{"compound": "rock-salt TaC", "space_group": "Fm-3m", "method": "GGA-PBEsol", "V/N [Å3/atom]": 11.0, "expt.": "volume = 11.04 Å³/atom (diffraction)"}
{"compound": "tetragonal Lu3RhNi2", "space_group": "P4/mmm, tetragonal", "method": "r²SCAN", "V/N [Å3/atom]": 17.9}
{"compound": "tetragonal HfPd5Al", "space_group": "P4/mmm, tetragonal", "method": "LDA", "V/N [Å3/atom]": 15.2}
{"compound": "cubic Ag2LiGaF6", "space_group": "Fm-3m, cubic", "method": "rev-vdW-DF2", "V/N [Å3/atom]": 12.0}
{"compound": "hexagonal IrIn2", "space_group": "P-62m, hexagonal", "method": "r²SCAN", "V/N [Å3/atom]": 19.4}
{"compound": "cubic MnCo2Sn", "space_group": "Fm-3m, cubic", "system": "uniaxial strain ∥ [110]: -1.5%", "method": "GGA-PBEsol", "V/N [Å3/atom]": 12.8, "expt.": "unstrained MnCo2Sn (Fm-3m): volume = 13.57 Å³/atom (diffraction)"}
{"compound": "rhombohedral WGa2", "space_group": "R-3m, rhombohedral", "method": "r²SCAN", "V/N [Å3/atom]": 16.5}
{"compound": "NaTaOCl4", "space_group": "C2", "system": "-1.6% biaxial strain in the (100) plane", "method": "HSE06+D3(BJ)", "V/N [Å3/atom]": 21.4}
{"compound": "triclinic RbSnInF6", "space_group": "P1, triclinic", "method": "PET-MAD-S 1.6 (machine-learned potential)", "remark": "doubtful", "V/N [Å3/atom]": 17.2}
{"compound": "GaAl3As4", "space_group": "Pm", "method": "LDA", "V/N [Å3/atom]": 22.3}
{"compound": "trigonal BaSrSeSO8", "space_group": "P3m1, trigonal", "system": "-1% biaxial strain parallel to (10-10)", "method": "PET-OMAD-S (machine-learned potential)", "V/N [Å3/atom]": 17.5}
{"compound": "hexagonal Mg3Y3PtSi2", "space_group": "P-62m, hexagonal", "method": "GAM", "V/N [Å3/atom]": 20.9}